In the lab, LiNbO3 (R-3) shows a = 5.212, c = 14.356 Å (powder, Powder X-ray Rietveld refinement). In the lab, LiNbO3 (point group 3m, R3c) shows a density of 4.7 g/cm³ (single crystal). When ilmenite-type LiNbO$_3$ (R$\bar{3}$) is calculated with GGA-PBEsol, the a-axis lattice constant is 5.193 Å, the length of lattice vector c is 14.16 Å, the calculated density is 4.456 g/cm^3, the mean nearest-neighbor separation is 1.936 Å and the average distance d$_{avg}$ from Li to the 6 nearest atoms is 2.185 Å.

When a neutral Sn vacancy in NiAs-type SnCu (P63/mmc) (32-atom cell, Cu-rich) is calculated with GGA-PBEsol (remark: doubtful), the formation enthalpy is 1.8 eV.

When the (110) face of zinc blende InN (5.3 Å thick layer) is calculated with GGA-PBEsol, the valence band maximum below the vacuum level is 5.2 eV.

When a neutral Cu interstitial in hcp Cu (P63/mmc) (36-atom cell, from the pure elements) is calculated with GGA-PBE (remark: doubtful), the formation enthalpy is 3.8 eV.

We ran r²SCAN on N$_{C}$ (site 3 of 3) in hafnium niobium carbide Hf$_3$Nb$_2$C$_5$ (C2/m) (site fraction 1/15) (remark: doubtful) and found that its substitution energy is -1.5 eV.

When Bi1 Sb1 Se1 Te2 (R3m) is calculated with DFT-LDA (remark: doubtful: it includes the strain energy of another functional's geometry), the formation energy from the elements is -0.2 eV atom⁻¹.

When a sheet of Ge2TeSe is calculated with GGA-PBE, the mean nearest-neighbor separation is 2.612 Å, the out-of-plane distance between the outermost atoms is 3.135 Å, the a-axis lattice constant is 5.982 Å, the cell length b is 6.010 Å, the average distance d$_{avg}$ from Se to the 3 nearest atoms is 2.605 Å and the average distance d$_{avg}$ from Te to the 3 nearest atoms is 2.864 Å.

When In$_{Cd}$ in cadmium tin fluoride CdSnF$_6$ (R$\bar{3}$) (site fraction 1/4) is calculated with PBE+D3(BJ) (remark: doubtful), the total spin magnetic moment of the cell is 0.013 μ_B and the max. atomic spin moment m$_s$ is 0.001 μ_B.

We ran GGA-PBE on Zr$_{Hf}$ in ordered Hf$_{0.5}$Ti$_{0.5}$Si$_2$ (F222) (site fraction 1/6) and found that its a-axis lattice constant is 4.950 Å, its cell length b is 8.484 Å, its length of lattice vector c is 8.776 Å, its average distance from the impurity site to the 10 nearest atoms is 2.766 Å and its per-atom volume change ΔV/V$_0$ is 0.197 %.

We ran GGA-PBEsol on CoNiAl2 (P4/mmm) and found that its a-axis lattice constant is 2.828 Å and its length of lattice vector c is 5.752 Å.

We ran PET-OMat-S (machine-learned potential) on v$_{Ge}^{×}$ in ordered Sn$_{0.5}$Ge$_{0.5}$Te (P4/mmm) (supercell size: 32 atoms, reference: pure elements) and found that its formation enthalpy is -0.2 eV.

When Bi$_{Ge}$ (site 1 of 2) in ordered Si$_{2.5}$Ge$_{1.5}$C (C2) (site fraction 1/9) is calculated with LAK (remark: doubtful: it includes the strain energy of another functional's geometry), the substitution energy is 2.5 eV.

When the (11$\bar{2}$0) face of CuPt-ordered Ga$_{0.5}$Al$_{0.5}$As (4.1 Å thick layer) is calculated with HSE06@PBE, the calculated bandgap is 2.4 eV.

When CdHg3Zn2Te6 (P1) is calculated with GGA-PBEsol, the average distance d$_{avg}$ from Hg to the 4 nearest atoms is 2.814 Å.

When HfTiO4 (P-421m) is calculated with PET-OMat-S (machine-learned potential), the V/N is 12 Å^3/atom.

When Ti$_{Ru}^{×}$ in CsCl-type TiRu (calculated in a cell of 32 atoms) is calculated with r²SCAN, the average outward displacement of the defect's nearest neighbors is 0.034 Å and the displacement d$_{max}$ of the most displaced host atom is 0.034 Å.

When Mo3 Re1 S5 Se3 (Pm) is calculated with rev-vdW-DF2, the V/N is 19 Å^3/atom.

Measurements on O2 Si1 (P6222) find a = 5.02, c = 5.48 Å (high-quartz, high-temperature form) and a density of 2.533 g/cm³ (high quartz (hexagonal, called α in source), high-temperature form). When O2 Si1 (P6$_2$22) is calculated with GGA-PBEsol, the a-axis lattice constant is 5.083 Å, the length of lattice vector c is 5.563 Å, the calculated density is 2.404 g/cm^3, the mean nearest-neighbor separation is 1.617 Å and the average distance d$_{avg}$ from Si to the 4 nearest atoms is 1.617 Å.

When Sn (I41/amd) is measured, the mean surface energy is 0.685 J/m² (solid-vapour, at the melting point). When the (100) face of white tin (Sn) (11.7 Å thick layer) is calculated with GGA-PBEsol, the γ$_{surf}$ is 0.5 J m-2.

When HfMoFe2Sb2 (R3m) is calculated with GGA-PBEsol, the Debye temperature (elastic) is 370.0 K.

We ran GGA-PBE on a 2D sheet of H1 Li1 O1 and found that its valence band maximum below the vacuum level is 5.1 eV.

We ran r²SCAN on the (110) face of intermetallic Ta$_3$MoCo$_2$ (Fmm2) (6.4 Å thick layer) (remark: doubtful: it includes the strain energy of another functional's geometry) and found that its γ$_{surf}$ is 3.1 J m-2.

We ran GGA-PBE on cubic perovskite CaNiH$_3$ and found that its near-Fermi-level density of states (DOS, window half-width ≈ 0.4 eV) is 0.168 states/eV per atom.

Experiment gives undoped BaSnP2O8 (C2/m) an optical gap of 3.65 eV (UV absorption edge, UV-Vis absorption). When a neutral O interstitial in BaSnP2O8 (C2/m) (36-atom cell) is calculated with GGA-PBE, the calculated largest energy gap near the Fermi level is 3.711 eV and the calculated energy of the lowest unoccupied state relative to the highest occupied state is 3.711 eV.

We ran HSE on Bi$_{Pt}$ in a sheet of platinum telluride PtTe$_2$ (site fraction 1/12) and found that its valence band maximum below the vacuum level is 5.1 eV.

When the (001) face of ordered Sn$_{0.5}$Ge$_{0.5}$O$_2$ (P2$_1$/c) (9.8 Å thick layer) is calculated with GGA-PBEsol, the electron affinity χ is 6.7 eV.

When the (101) surface of TiV4Si3 (I4/mcm) (8.5 Å film) is calculated with DFT-LDA, the E$_{vac}$ − E$_F$ is 4.5 eV.

When the (11$\bar{2}$0) face of Cd1 F1 P1 Zn1 (P$\bar{6}$m2) (8.1 Å thick layer) is calculated with r²SCAN (remark: doubtful: it includes the strain energy of another functional's geometry), the γ$_{surf}$ is 0.3 J m-2.

When the (100) surface of PtCu2 (I4/mmm) (6.9 Å film) is calculated with GGA-PBE, the E$_{vac}$ − E$_F$ is 4.6 eV.

When Cd$_{Ga}$ in gallium antimonide GaSb (12.5% Cd substitution) is calculated with GGA-PBEsol (remark: doubtful), the total spin magnetic moment of the cell is 0.394 μ_B and the max. atomic spin moment m$_s$ is 0.032 μ_B.

We ran WC on the (010) face of ordered LiTa$_{0.5}$Nb$_{0.5}$N$_2$ (C2/m) (6.1 Å thick layer) and found that its valence band maximum below the vacuum level is 4.3 eV.

We ran r²SCAN+D3(BJ) on Bi$_{Sb}$ in magnesium gallium antimonide Mg$_6$GaSb (Pmm2) (site fraction 1/4) (remark: doubtful: it includes the strain energy of another functional's geometry) and found that its substitution energy is 0.3 eV.